First-principles data

Crystal; Symmetry; System; Theory; Result; measured
zircon-type lutetium orthovanadate; I41/amd, no. 141; -; GGA-PBE; atomic volume 13.1 A^3/atom; volume 12.80 Å³/atom (298 K, diffraction)
γ-CuI; F-43m; -; GGA-PBE; directional harmonic mean hole mass ⟨1/m_h*⟩⁻¹ 0.443 mₑ; hole mass 1.4 m_e (from emission band temperature shift, exciton-electron collision emission)
rhombohedral BaSr2Al3Ge3H3; R3, no. 146; -; GGA-PBEsol; incompressibility 52 GPa; -
tetragonal NbW3; P4/mmm, no. 123; -; GGA-PBEsol; incompressibility 287 GPa; -
rhombohedral ZrTa2B6; R-3m, no. 166; -; PET-OMAD-S (machine-learned potential); atomic volume 9.3 A^3/atom; -
trigonal HfZrCO; P3m1, no. 156; at the lattice parameters of HfZrCN; GGA-PBE; "electronic density of states near the Fermi level (within about 0.2 eV) 0.240 states/eV per atom; average v_F 4.041 10⁵ m/s"; -
Tc; Fm-3m; -; MS2; "electronic density of states near the Fermi level (within about 0.2 eV) 1.024 states/eV per atom; average v_F 7.111 10⁵ m/s"; -
InCl; Fm-3m; -; GGA-PBEsol; theoretical band-gap energy 1.03 eV; -